First-principles data

vdW-DF3-opt2 run on rhombohedral In3As2 (R-3m, rhombohedral) finished: calculated electronic band gap = 0.00 eV
rev-vdW-DF2 run on rhombohedral Zr3O (R-3c, rhombohedral) finished: calculated electronic band gap = 0.00 eV
HSE06 run on hexagonal Sr2Al3Ge (P-6m2, hexagonal) finished: calculated electronic band gap = 0.00 eV
HSE06 run on rhombohedral ordered Sn0.125Si0.375Ge0.5 (R3m, rhombohedral) finished: calculated electronic band gap = 0.45 eV
PBEsol run on Nb2Ni4Al3Ge3 (I4/mmm), at 5 GPa finished: calculated electronic band gap = 0.00 eV
HSE06 run on trigonal PtCu2Al2 (P3m1, trigonal) finished: calculated electronic band gap = 0.00 eV
HSE06 run on trigonal NbZr3Ti2N6 (P-3m1, trigonal) finished: calculated electronic band gap = 0.00 eV
MS2 run on trigonal BaCu2Se2 (P-3m1, trigonal), at the lattice parameters of SrCu2Se2 finished: calculated electronic band gap = 0.96 eV; vs experiment: unstrained BaCu2Se2 (Pnma): band gap 1.63 eV (diffuse reflectance)